Simulation summary

scheelite-type SrMoO4 in I41/a by DFT (PBEsol) -> shear modulus (Hill average) 33.64 GPa, Young's modulus (Hill average) 87.31 GPa, elastic constant C11 120.2 GPa, elastic constant C12 61.89 GPa, elastic constant C13 46.10 GPa, elastic constant C33 104.3 GPa; vs experiment: shear modulus = 33 GPa, Young's modulus = 87 GPa, C11 = 119 GPa (tetragonal, single crystal, 298 K), C12 = 62 GPa (tetragonal, single crystal, 298 K), C13 = 44.4 GPa (tetragonal), C33 = 104 GPa (ultrasound velocities)
Al, at 6 GPa by PET-OMAD-S (machine-learned potential) -> shear modulus (Hill average) 47.81 GPa, Young's modulus (Hill average) 125.4 GPa, elastic constant C11 162.0 GPa, elastic constant C12 85.08 GPa, elastic constant C44 55.31 GPa, Poisson's ratio (Hill average) 0.311; vs experiment: Al (Fm-3m) at ambient pressure: Poisson's ratio = 0.33 (>99.5% pure); Al (fcc, Fm-3m) at ambient pressure: shear modulus = 26 GPa, Young's modulus = 70 GPa, C11 = 108 GPa, C12 = 61.9 GPa (single crystal, extrapolated to 0 K), C44 = 28.2 GPa (298 K)
MgZnSe2 in R-3m, +1% biaxial strain in the (0001) plane by DFT (PBEsol) -> shear modulus (Hill average) 25.38 GPa, Young's modulus (Hill average) 67.79 GPa, elastic constant C11 110.8 GPa, elastic constant C12 54.03 GPa, elastic constant C13 40.69 GPa
SrHg in Pm-3m by PET-OMAD-S (machine-learned potential) -> shear modulus (Hill average) 18.40 GPa, Young's modulus (Hill average) 46.19 GPa, elastic constant C11 57.34 GPa, elastic constant C12 19.40 GPa, elastic constant C13 17.58 GPa, elastic constant C33 59.28 GPa
Sc3InC in Pm-3m, on the lattice of Ti3InC by PET-OMAD-S (machine-learned potential) -> shear modulus (Hill average) 126.8 GPa, Young's modulus (Hill average) 317.2 GPa, elastic constant C11 423.6 GPa, elastic constant C12 106.2 GPa, elastic constant C44 109.1 GPa, Poisson's ratio (Hill average) 0.251
ScYAl2N4 in R3m by PET-MAD-S 1.6 (machine-learned potential) -> shear modulus (Hill average) 138.8 GPa, Young's modulus (Hill average) 338.6 GPa, elastic constant C11 390.0 GPa, elastic constant C12 133.5 GPa, elastic constant C13 69.57 GPa, elastic constant C33 487.3 GPa
CaPb3S4 in Pm-3m by DFT (PBEsol) -> shear modulus (Hill average) 32.97 GPa, Young's modulus (Hill average) 83.75 GPa, highest zone-centre vibration of the computed cell 174.9 cm⁻¹, energy of mixing from CaS and PbS in the Fm-3m structure 9.393 meV/atom, Poisson's ratio (Hill average) 0.270, longitudinal speed of sound in a polycrystal 3.995 km/s
AlSb, at 4 GPa by PET-OMAD-S (machine-learned potential) -> shear modulus (Hill average) 27.83 GPa, Young's modulus (Hill average) 73.20 GPa, elastic constant C11 89.88 GPa, elastic constant C12 54.09 GPa, elastic constant C44 37.41 GPa, Poisson's ratio (Hill average) 0.315; vs experiment: AlSb (F-43m) at ambient pressure: shear modulus = 31.9 GPa, C44 = 41.6 GPa (300 K), Poisson's ratio = 0.268 (isotropic average of measured elastic constants); AlSb (cubic ZnS structure, F-43m) at ambient pressure: C12 = 44.3 GPa; AlSb (zinc blende, F-43m) at ambient pressure: C11 = 87.69 GPa (300 K); AlSb (zincblende, F-43m) at ambient pressure: Young's modulus = 79.4 GPa (isotropic polycrystal average)
TiSi2C3 in I-4m2 by PET-OMat-S (machine-learned potential) -> shear modulus (Hill average) 70.40 GPa, Young's modulus (Hill average) 187.3 GPa, elastic constant C11 380.3 GPa, elastic constant C12 39.59 GPa, elastic constant C13 125.8 GPa, elastic constant C33 312.2 GPa
Nb3Ir in Pm-3n by PET-OMAD-S (machine-learned potential) -> shear modulus (Hill average) 85.27 GPa, Young's modulus (Hill average) 224.8 GPa, elastic constant C11 358.0 GPa, elastic constant C12 129.7 GPa, elastic constant C44 70.05 GPa, Poisson's ratio (Hill average) 0.318
KTaO3 in Pm-3m, at 4 GPa by PET-OMAD-S (machine-learned potential) -> shear modulus (Hill average) 125.3 GPa, Young's modulus (Hill average) 313.6 GPa, elastic constant C11 467.1 GPa, elastic constant C12 81.46 GPa, elastic constant C44 93.29 GPa, Poisson's ratio (Hill average) 0.251; vs experiment: KTaO3 (Pm-3m) at ambient pressure: shear modulus = 124 GPa, Young's modulus = 316 GPa, C11 = 393.6 GPa, Poisson's ratio = 0.27; KTaO3 (cubic perovskite, Pm-3m) at ambient pressure: C12 = 102.7 GPa (single crystal, Brillouin scattering), C44 = 99 GPa (single crystal, Brillouin scattering)
half-Heusler MgPdSb in F-43m by PET-OMAD-S (machine-learned potential) -> shear modulus (Hill average) 28.05 GPa, Young's modulus (Hill average) 75.72 GPa, elastic constant C11 115.5 GPa, elastic constant C12 68.23 GPa, elastic constant C44 31.43 GPa, Poisson's ratio (Hill average) 0.350
PtAl3 in P-6m2 by PET-OMAD-S (machine-learned potential) -> shear modulus (Hill average) 26.13 GPa, Young's modulus (Hill average) 72.41 GPa, elastic constant C11 119.0 GPa, elastic constant C12 92.96 GPa, elastic constant C13 81.75 GPa, elastic constant C33 223.9 GPa
In2PAs in R-3m by GFN1-xTB (tight binding) -> shear modulus (Hill average) 40.80 GPa, Young's modulus (Hill average) 107.2 GPa, elastic constant C11 155.4 GPa, elastic constant C12 48.52 GPa, elastic constant C13 85.34 GPa, elastic constant C33 112.5 GPa
LuVS4 in I4_1/amd by DFT (PBEsol) -> shear modulus (Hill average) 23.12 GPa, Young's modulus (Hill average) 61.98 GPa, elastic constant C11 122.5 GPa, elastic constant C12 20.59 GPa, elastic constant C13 41.91 GPa
rock-salt LaTe in Fm-3m by PET-OMAD-S (machine-learned potential) -> shear modulus (Hill average) 14.88 GPa, Young's modulus (Hill average) 41.97 GPa, elastic constant C11 164.5 GPa, elastic constant C12 35.17 GPa, elastic constant C44 1.74 GPa, Poisson's ratio (Hill average) 0.411
CsI in Fm-3m by revTPSS -> shear modulus (Hill average) 3.97 GPa, Young's modulus (Hill average) 10.23 GPa, elastic constant C11 19.19 GPa, elastic constant C12 2.51 GPa, elastic constant C44 2.29 GPa; vs experiment: CsI (cubic, Pm-3m): shear modulus = 7.1 GPa (polycrystal, 293 K), Young's modulus = 18 GPa (293 K, polycrystal average from single-crystal data)
AlB2N2P in P3m1 by MACE-MPA-0 (machine-learned potential) -> shear modulus (Hill average) 74.20 GPa, Young's modulus (Hill average) 198.8 GPa, elastic constant C11 275.2 GPa, elastic constant C12 186.6 GPa, elastic constant C13 124.4 GPa, elastic constant C33 457.4 GPa
Al3NP2 in P3m1 by PET-OMAD-S (machine-learned potential) -> shear modulus (Hill average) 43.90 GPa, Young's modulus (Hill average) 114.8 GPa, elastic constant C11 150.8 GPa, elastic constant C12 65.71 GPa, elastic constant C13 62.46 GPa, elastic constant C33 220.8 GPa
Heusler YCu2In by PET-OMAD-S (machine-learned potential) -> shear modulus (Hill average) 36.76 GPa, Young's modulus (Hill average) 97.12 GPa, elastic constant C11 128.1 GPa, elastic constant C12 71.54 GPa, elastic constant C44 43.81 GPa, Poisson's ratio (Hill average) 0.321
In2AlPSb2 in I-4m2 by DFT (PBEsol) -> shear modulus (Hill average) 26.39 GPa, Young's modulus (Hill average) 67.88 GPa, elastic constant C11 94.01 GPa, elastic constant C12 23.89 GPa, elastic constant C13 40.70 GPa
GaBP2 in P3m1 by DFT (PBEsol) -> shear modulus (Hill average) 81.78 GPa, Young's modulus (Hill average) 197.2 GPa, elastic constant C11 218.2 GPa, elastic constant C12 52.19 GPa, elastic constant C13 40.67 GPa
Sr2AsBr in R-3m by PET-MAD-S 1.6 (machine-learned potential) -> shear modulus (Hill average) 19.76 GPa, Young's modulus (Hill average) 48.66 GPa, elastic constant C11 64.04 GPa, elastic constant C12 19.17 GPa, elastic constant C13 17.21 GPa, elastic constant C33 42.22 GPa
Li8Se3S in Pm-3m by PET-OMAD-S (machine-learned potential) -> shear modulus (Hill average) 25.84 GPa, Young's modulus (Hill average) 61.98 GPa, highest zone-centre vibration of the computed cell 464.5 cm⁻¹, energy of mixing from Li2S and Li2Se in the Fm-3m structure 4.368 meV/atom, Poisson's ratio (Hill average) 0.199, longitudinal speed of sound in a polycrystal 5.084 km/s
Pt4TeS3 in I-42m by PET-OMAD-S (machine-learned potential) -> shear modulus (Hill average) 20.18 GPa, Young's modulus (Hill average) 57.17 GPa, highest zone-centre vibration of the computed cell 410.0 cm⁻¹, Poisson's ratio (Hill average) 0.416
TiCuAl2 in P4/mmm by PET-MAD-S 1.6 (machine-learned potential) -> shear modulus (Hill average) 68.99 GPa, Young's modulus (Hill average) 173.3 GPa, elastic constant C11 196.4 GPa, elastic constant C12 54.28 GPa, elastic constant C13 100.4 GPa, elastic constant C33 162.6 GPa
CdCl2 in Pnnm by DFT (PBE) -> shear modulus (Hill average) 11.76 GPa, Young's modulus (Hill average) 30.56 GPa, Poisson's ratio (Hill average) 0.299, longitudinal speed of sound in a polycrystal 3.249 km/s, transverse speed of sound in a polycrystal 1.739 km/s
BeHg3Te4 in P-43m by DFT (PBEsol) -> shear modulus (Hill average) 17.57 GPa, Young's modulus (Hill average) 46.76 GPa, highest zone-centre vibration of the computed cell 404.5 cm⁻¹, energy of mixing from HgTe and BeTe in the F-43m structure 31.88 meV/atom, Poisson's ratio (Hill average) 0.331, longitudinal speed of sound in a polycrystal 3.041 km/s
Ca3NSb in Pm-3m, +2.4% uniaxial strain along [001] by DFT (PBEsol) -> shear modulus (Hill average) 51.35 GPa, Young's modulus (Hill average) 119.1 GPa, energy relative to the unstrained cell 4.619 meV/atom, uniaxial stress, positive in tension 2.754 GPa, Poisson's ratio (Hill average) 0.160
MoRu2Al in P4/mmm by SevenNet-0 (machine-learned potential) -> shear modulus (Hill average) 37.69 GPa, Young's modulus (Hill average) 107.9 GPa, elastic constant C11 311.8 GPa, elastic constant C12 244.1 GPa, elastic constant C13 232.5 GPa, elastic constant C33 331.6 GPa
rock-salt LaAs by DFT (PBEsol) -> shear modulus (Hill average) 41.90 GPa, Young's modulus (Hill average) 105.1 GPa, elastic constant C11 168.6 GPa, elastic constant C12 22.67 GPa, elastic constant C44 28.41 GPa, highest zone-centre vibration of the computed cell 153.5 cm⁻¹
GaAl2P2Sb in I-4m2 by DFT (PBEsol) -> shear modulus (Hill average) 39.26 GPa, Young's modulus (Hill average) 99.70 GPa, elastic constant C11 133.4 GPa, elastic constant C12 28.98 GPa, elastic constant C13 53.66 GPa